Simulation summary

GaTaTiC (#62) by DFT-PBE => mean atomic volume 14.1 Å³ per atom
Au₂Nb₃ (#139) by DFT (r2SCAN) => mean atomic volume 17.7 Å³ per atom; vs experiment: volume = 17.34 Å³/atom (diffraction)
CuBi₂CsS₄ (#36) by DFT-PBE => calculated direct band gap 0.55 eV
Nb₃SeI₇ (#156) by hybrid DFT (HSE06) => calculated bandgap 1.18 eV
Li₂SeO₄·H₂O (#4) by r²SCAN+rVV10 => mean atomic volume 10.9 Å³ per atom; vs experiment: volume = 11.30 Å³/atom (293 K, diffraction)
rhombohedral Sn₂K₂O₃ by DFT (r2SCAN) => density 4.05 g/cm3, ΔE vs. competing phases -65 meV atom⁻¹; vs experiment: density = 3.98 g/cm³ (rhombohedral)
LiF (Fm-3m) by DFT-PBEsol => magnetic moment 0.00 μ_B/atom
CrRbSe₂ (#160) by DFT (r2SCAN) => density 4.93 g/cm3, ΔE vs. competing phases -23 meV atom⁻¹, cohesive energy of the solid 3.41 eV atom⁻¹
sodium tetrachlorozincate (#121) by DFT (r2SCAN) => magnetic moment 0.00 μ_B/atom
Mn2OsIr3Ga2 (P-4m2) by DFT (r2SCAN) => density 15.35 g/cm3, ΔE vs. competing phases 36 meV atom⁻¹, cohesive energy of the solid 5.60 eV atom⁻¹, DOS at EF 0.49 per eV per atom
S2O3Cl4 (P-1) by hybrid DFT (HSE06) => calculated direct band gap 3.93 eV
Cr₂VC₂ (#63), NM calculation by DFT (r2SCAN) => density 6.52 g/cm3, cohesive energy of the solid 5.49 eV atom⁻¹, DOS at EF 0.705 per eV per atom
KAgCO₃F (#26) by DFT (r2SCAN) => density 3.68 g/cm3, cohesive energy of the solid 4.49 eV atom⁻¹
iron difluoride (#141) by r²SCAN linear response => θCW (linear response) -352 K; vs experiment: FeF2 (body-centred tetragonal, P42/mnm): Curie-Weiss temperature = -117 K
tantalum monoboride (#225) by r²SCAN+rVV10 => E_f -0.73 eV atom⁻¹
NaCrGe2O6 (C2/c) by DFT-PBE => magnetic moment 0.30 μ_B/atom
C₈H₆O₄S₂ (#2) by r²SCAN+D4 => calculated bandgap 1.67 eV
LiNiCoO4 (P4122) by r²SCAN+U => calculated direct band gap 1.52 eV
ScMgCsSe₂S (#63) by r²SCAN+rVV10 => mean atomic volume 27.5 Å³ per atom
Sc2GeF8 (Imm2) by r²SCAN+rVV10, harmonic => minimum optical phonon frequency at q = 0 (r2SCAN, imaginary given as negative) 46 1/cm, highest Γ-point phonon frequency without LO-TO splitting (r2SCAN) 604 1/cm, r2SCAN frequency of the softest cell-doubling mode (imaginary shown as negative) 6 1/cm, largest-magnitude imaginary frequency in the r2SCAN phonon spectrum (shown as negative, 0 if none) 0 1/cm, maximum phonon frequency (r2SCAN) 655 1/cm, r²SCAN mean phonon frequency 267 1/cm
lutetium oxysulphide (#164) by G0W0@r²SCAN => smallest direct energy gap from single-shot GW with r²SCAN orbitals and eigenvalues 4.78 eV, direct QP gap minus fundamental QP gap (G_0W_0 from r2SCAN) 0.04 eV; vs experiment: band gap = 4.48 eV (powder, diffuse reflectance)
double perovskite InSr₂SbO₆ by hybrid DFT (HSE06) => calculated direct band gap 3.61 eV; vs experiment: band gap = 4.2 eV (powder, diffuse reflectance)
NbMnLa₂O₆ (#14) by DFT (r2SCAN) => mean atomic volume 13.3 Å³ per atom
Mn₅Si₃C (#193) by DFT (LDA) => calculated bandgap 0.00 eV